Formula & Space group & Case & Theory & Remark & Result & expt. \\
\hline
InPSSe$_{3}$ & No. 1 & - & r2SCAN meta-GGA & - & a 5.927 Å; lattice parameter b 6.010 Å; lattice parameter c 6.280 Å; ρ 4.109 g/cm³; average nearest-neighbor distance ⟨d$_{NN}$⟩ 2.212 Å; mean Se NN distance 2.215 Å & - \\
MgZn$_{2}$O$_{3}$ & No. 156 & biaxially strained by +2% in the (0001) plane & r2SCAN meta-GGA & - & a 3.292 Å; lattice parameter c 7.759 Å; ρ 4.631 g/cm³; average nearest-neighbor distance ⟨d$_{NN}$⟩ 1.981 Å; distance from zinc to the closest atom in its first coordination shell 1.982 Å; distance from Zn to its farthest first-shell neighbor 2.001 Å & - \\
Ga$_{6}$Se$_{5}$S & No. 156 & external pressure of 6 GPa & r2SCAN+D3(BJ) & - & a 3.629 Å; lattice parameter c 22.29 Å; ρ 5.523 g/cm³; average nearest-neighbor distance ⟨d$_{NN}$⟩ 2.378 Å; distance from selenium to the closest atom in its first coordination shell 2.400 Å; distance from Se to its farthest first-shell neighbor 2.404 Å & - \\
ordered In$_{0.75}$Al$_{0.25}$P & No. 121 & - & r2SCAN meta-GGA & - & a 5.796 Å; lattice parameter c 11.57 Å; ρ 4.232 g/cm³; average nearest-neighbor distance ⟨d$_{NN}$⟩ 2.445 Å; avg. distance from In to its 4 NNs 2.554 Å & - \\
GaAl2N3 & P-3m1 & +2% uniaxial strain along [11-20] & r2SCAN meta-GGA & - & a 2.902 Å; lattice parameter c 7.098 Å; ρ 5.252 g/cm³; average nearest-neighbor distance ⟨d$_{NN}$⟩ 2.021 Å; distance from gallium to the closest atom in its first coordination shell 2.067 Å; distance from Ga to its farthest first-shell neighbor 2.111 Å & - \\
elemental phosphorus & No. 10 & -0.5% axial strain in the [010] direction & r2SCAN+D3(BJ) & - & a 4.502 Å; lattice parameter b 3.271 Å; lattice parameter c 5.567 Å; ρ 2.586 g/cm³; average nearest-neighbor distance ⟨d$_{NN}$⟩ 2.203 Å; distance from phosphorus to the closest atom in its first coordination shell 2.203 Å & unstrained P (molecular P4): density 1.82 g/cm³ \\
PbCdSn$_{2}$Se$_{4}$ & No. 10 & biaxially strained by -0.8% in the (001) plane & r2SCAN meta-GGA & - & a 7.246 Å; lattice parameter b 4.201 Å; lattice parameter c 7.397 Å; ρ 6.818 g/cm³; average nearest-neighbor distance ⟨d$_{NN}$⟩ 2.951 Å; distance from cadmium to the closest atom in its first coordination shell 2.917 Å & - \\
hcp Fe & P63/mmc & +0.75% biaxial strain in the (11-20) plane & r2SCAN meta-GGA & - & a 2.445 Å; lattice parameter c 3.874 Å; ρ 9.303 g/cm³; average nearest-neighbor distance ⟨d$_{NN}$⟩ 2.393 Å; distance from iron to the closest atom in its first coordination shell 2.393 Å; distance from Fe to its farthest first-shell neighbor 2.445 Å & unstrained Fe (cubic): density 7.86 g/cm³ (293 K) \\
Pd$_{2}$Cu$_{3}$ & No. 12 & - & r2SCAN meta-GGA & - & a 8.223 Å; lattice parameter b 3.754 Å; lattice parameter c 5.824 Å; ρ 10.35 g/cm³; average nearest-neighbor distance ⟨d$_{NN}$⟩ 2.569 Å; lattice angle β of the conventional cell 133.9 ° & - \\
MgZn & Cmcm & - & DFT (PBEsol) & - & a 3.138 Å; lattice parameter b 10.37 Å; lattice parameter c 4.318 Å; ρ 4.238 g/cm³; average nearest-neighbor distance ⟨d$_{NN}$⟩ 2.686 Å & - \\
Si$_{7}$C & No. 121 & external pressure of 5 GPa & r2SCAN meta-GGA & - & a 5.106 Å; lattice parameter c 10.11 Å; ρ 2.629 g/cm³; average nearest-neighbor distance ⟨d$_{NN}$⟩ 2.068 Å; distance from silicon to the closest atom in its first coordination shell 1.920 Å; distance from Si to its farthest first-shell neighbor 2.365 Å & - \\
ZrSiC$_{2}$ & No. 156 & biaxially strained by -1.2% in the (0001) plane & r2SCAN meta-GGA & - & a 3.338 Å; lattice parameter c 5.472 Å; ρ 4.508 g/cm³; average nearest-neighbor distance ⟨d$_{NN}$⟩ 1.950 Å; distance from silicon to the closest atom in its first coordination shell 1.855 Å; distance from Si to its farthest first-shell neighbor 1.996 Å & - \\
L21 VFe$_{2}$Ga & - & - & DFT (PBEsol) & - & a 5.645 Å; ρ 8.582 g/cm³; average nearest-neighbor distance ⟨d$_{NN}$⟩ 2.444 Å & a = 5.782 Å (L2_1) \\
scheelite-type lutetium vanadate & - & external pressure of 20 GPa & HSE06 hybrid DFT & - & a 4.829 Å; lattice parameter c 10.59 Å; ρ 7.799 g/cm³; average nearest-neighbor distance ⟨d$_{NN}$⟩ 1.779 Å; distance from vanadium to the closest atom in its first coordination shell 1.689 Å; distance from V to its farthest first-shell neighbor 1.689 Å & LuVO4 (zircon type, I41/amd) at ambient pressure: density 6.23 g/cm³ \\
Ba2SrRuO6 & I4/m & - & r2SCAN meta-GGA & not the ground state & a 5.977 Å; lattice parameter c 8.687 Å; ρ 5.986 g/cm³; average nearest-neighbor distance ⟨d$_{NN}$⟩ 2.135 Å; distance from ruthenium to the closest atom in its first coordination shell 1.906 Å; distance from Ru to its farthest first-shell neighbor 1.944 Å & - \\
Rb$_{2}$PtS$_{2}$ & No. 71 & - & r2SCAN meta-GGA & - & a 3.651 Å; lattice parameter b 7.329 Å; lattice parameter c 9.886 Å; ρ 5.401 g/cm³; average nearest-neighbor distance ⟨d$_{NN}$⟩ 2.784 Å & a = 3.64, b = 7.33, c = 9.87 Å (diffraction, on the paper's own axes) \\
AgCuF$_{6}$ & No. 148 & - & HSE06 hybrid DFT & - & a 5.132 Å; lattice parameter c 13.57 Å; ρ 4.594 g/cm³; average nearest-neighbor distance ⟨d$_{NN}$⟩ 1.899 Å; distance from fluorine to the closest atom in its first coordination shell 1.877 Å; distance from F to its farthest first-shell neighbor 2.049 Å & - \\
LaLu$_{3}$N$_{2}$Se$_{2}$F$_{2}$ & No. 8 & biaxially strained by -1% in the (010) plane & r2SCAN meta-GGA & - & a 13.13 Å; lattice parameter b 3.827 Å; lattice parameter c 9.457 Å; ρ 7.915 g/cm³; average nearest-neighbor distance ⟨d$_{NN}$⟩ 2.369 Å; distance from nitrogen to the closest atom in its first coordination shell 2.159 Å & - \\
BaSbAsO$_{6}$ & No. 149 & - & HSE06 hybrid DFT & - & a 5.106 Å; lattice parameter c 5.819 Å; ρ 5.434 g/cm³; average nearest-neighbor distance ⟨d$_{NN}$⟩ 1.953 Å; distance from oxygen to the closest atom in its first coordination shell 1.843 Å; distance from O to its farthest first-shell neighbor 1.982 Å & - \\
Nb$_{5}$In & No. 123 & biaxially strained by +1.2% in the (001) plane & r2SCAN meta-GGA & - & a 3.457 Å; lattice parameter c 9.444 Å; ρ 8.522 g/cm³; average nearest-neighbor distance ⟨d$_{NN}$⟩ 2.875 Å; distance from indium to the closest atom in its first coordination shell 2.960 Å; distance from In to its farthest first-shell neighbor 3.457 Å & - \\
ScRhCuSi2 & F222 & - & r2SCAN meta-GGA & - & a 5.455 Å; lattice parameter b 5.458 Å; lattice parameter c 10.04 Å; ρ 5.948 g/cm³; average nearest-neighbor distance ⟨d$_{NN}$⟩ 2.451 Å; avg. distance from Sc to its 16 NNs 3.061 Å & - \\
ordered Mg$_{0.5}$Hg$_{0.5}$O & No. 166 & external pressure of 8 GPa & HSE06 hybrid DFT & - & a 3.115 Å; lattice parameter c 17.92 Å; ρ 8.498 g/cm³; average nearest-neighbor distance ⟨d$_{NN}$⟩ 1.990 Å; volumetric strain -6.986 % & - \\
1T-HfSe2 & P-3m1 & - & r2SCAN+D3(BJ) & - & a 3.745 Å; lattice parameter c 6.198 Å; ρ 7.422 g/cm³; average nearest-neighbor distance ⟨d$_{NN}$⟩ 2.662 Å; distance from selenium to the closest atom in its first coordination shell 2.662 Å; distance from Se to its farthest first-shell neighbor 2.662 Å & a = 3.744 Å (CdI2 type), density 7.46 g/cm³ \\
LiCuGa$_{2}$Se$_{4}$ & No. 82 & - & HSE06 hybrid DFT & - & a 5.732 Å; lattice parameter c 11.04 Å; ρ 4.813 g/cm³; average nearest-neighbor distance ⟨d$_{NN}$⟩ 2.436 Å; avg. distance from Se to its 4 NNs 2.452 Å & - \\